Computed values

HSE gives rhombohedral Zn8(ClO4)(NO3)15 (#146) a calculated E_gap of 5.29 eV.
r²SCAN gives cubic hafnium monosilicide (#221) an atomic volume of 17.5 A^3/atom. In the lab, HfSi (Pnma) shows a volume of 16.97 Å³/atom (diffraction).
HSE predicts that tetragonal Ba2CeTa2N6 (#139) has a calculated min. direct gap of 1.96 eV.
r²SCAN predicts that rhombohedral NeSi3O6 (#166) has an atomic volume of 15.2 A^3/atom.
r²SCAN predicts that ZnBe2O3 (Cmc21) has a r2SCAN electronic dielectric constant of 3.36.
r²SCAN gives β-magnesium pyrophosphate (#12) a D_calc of 3.15 g cm⁻³, an energy relative to competing phases of -20 meV atom⁻¹ and a crystal binding energy relative to isolated atoms of 5.50 eV/atom. Measurements on Mg2P2O7 (monoclinic, P21/c) find a density of 3.06 g/cm³.
r²SCAN+rVV10 predicts that triclinic vanadium antimonate (#1) has a largest atom-resolved magnetic moment of 1.50 μ_B, a saturation magnetization of 0.00 T and a min(E_non-FM) − EFM of -9 meV per magnetic atom.
r²SCAN predicts that rock-salt samarium bismuthide has a D_calc of 8.99 g cm⁻³, an energy relative to competing phases of -263 meV atom⁻¹ and an electronic density of states at the Fermi level N(EF) of 0.12 per eV per atom.
r²SCAN predicts that monoclinic CsKFe2S4 (#5) has an atomic volume of 26.4 A^3/atom.
spin-polarised G0W0 from r²SCAN (with PBEsol+U's spin-orbit coupling added) gives monoclinic AgMnO2 (#12) (start: r²SCAN) an Eg (r²SCAN+G₀W₀+SOC) of 1.72 eV, a CBM spin splitting (G0W0+SOC, r²SCAN starting point) of 0.00 eV and an energy of the lowest unoccupied d level above the conduction band minimum (G0W0 on r2SCAN, with SOC) of 0.00 eV.
r²SCAN+U gives Sr4Co4O11 (R-3m) an atomic volume of 12.8 A^3/atom.
GGA-PBEsol predicts that monoclinic tantalum oxynitride (#11) (compare: structure) has a volume calculated with the PBEsol functional of 10.67 A^3/atom and a PBEsol formation energy of -1.968 eV/atom. Experiment gives TaON (P21/c) a volume of 10.66 Å³/atom (diffraction).
GGA-PBE predicts that hexagonal Cs2LiGdI6 (#186) has an atomic volume of 45.5 A^3/atom.
r²SCAN gives tetragonal ScCo2CuSn2 (#115) a D_calc of 7.31 g cm⁻³ and a crystal binding energy relative to isolated atoms of 3.97 eV/atom.
r²SCAN gives orthorhombic Ag2CoSe2 (#72) a largest atom-resolved magnetic moment of 2.12 μ_B, a saturation magnetization of 0.00 T, an abs((N_↑ − N_↓)/(N_↑ + N_↓)) at EF of 0.0 % and a min(E_non-FM) − EFM of -95.7 meV per magnetic atom.
r²SCAN+rVV10 predicts that orthorhombic NaTlCl2 (#63) has an atomic volume of 26.4 A^3/atom.
r²SCAN+rVV10 gives rhombohedral BaHfCl6 (#148) a shear modulus G of 7 GPa and a Young's modulus of 19 GPa.
r²SCAN linear response predicts that trigonal SmFeN2 (#152) has a magnon bandwidth from linear-response theory of 354 meV, a Curie-Weiss temperature from linear response of -2182 K and a spin-wave speed c from linear-response exchange parameters of 117.6 km s⁻¹.
r²SCAN predicts that TiAuAl (F-43m) has an atomic volume of 18.6 A^3/atom.
r²SCAN+U fit to orders, mean field predicts that monoclinic Ac2CoMnO6 (#12) (transition: Curie) has a mean-field TC from exchange constants fitted to the energies of magnetic configurations of 497 K.
r²SCAN+U predicts that orthorhombic KNiO2 (#19) has a net magnetization of 0.00 μB/atom.
r²SCAN+rVV10 predicts that rhombohedral ScHBr (#166) has a net magnetization of 0.00 μB/atom.
r²SCAN predicts that monoclinic Ca3EuN2I2 (#6) has a net magnetization of 0.88 μB/atom.
r²SCAN gives rynersonite (calcium metatantalate) a ΔHf of -3.29 eV/atom.
r²SCAN predicts that tetragonal Ra3Bi2O7 (#139) has an atomic volume of 18.4 A^3/atom.
r²SCAN predicts that orthorhombic LiScFe2P2 (#31) has a D_calc of 4.47 g cm⁻³, an energy relative to competing phases of 64 meV atom⁻¹, a crystal binding energy relative to isolated atoms of 4.42 eV/atom and an electronic density of states at the Fermi level N(EF) of 0.33 per eV per atom.
r²SCAN+rVV10 predicts that perovskite barium zirconium sulfide (#62) has a shear modulus G of 37 GPa and a Young's modulus of 95 GPa. In the lab, it shows a Young's modulus of 84.2 GPa (single crystal, nanoindentation).
r²SCAN+U gives orthorhombic MgVO3 (#63) a largest atom-resolved magnetic moment of 0.72 μ_B, a saturation magnetization of 0.00 T and a min(E_non-FM) − EFM of 0.0 meV per magnetic atom.
r²SCAN+rVV10 predicts that rhombohedral KZn2(BO3)Cl2 (#155) has a K0 of 36 GPa.
evGW0 predicts that monoclinic Tl3SbTeSe2 (#8) has a calculated E_gap of 1.53 eV.
r²SCAN+rVV10 gives BeBrF (C2/c) a net magnetization of 0.00 μB/atom.
HSEsol gives triclinic AgAuBr4 (#2) an atomic volume of 30.6 A^3/atom.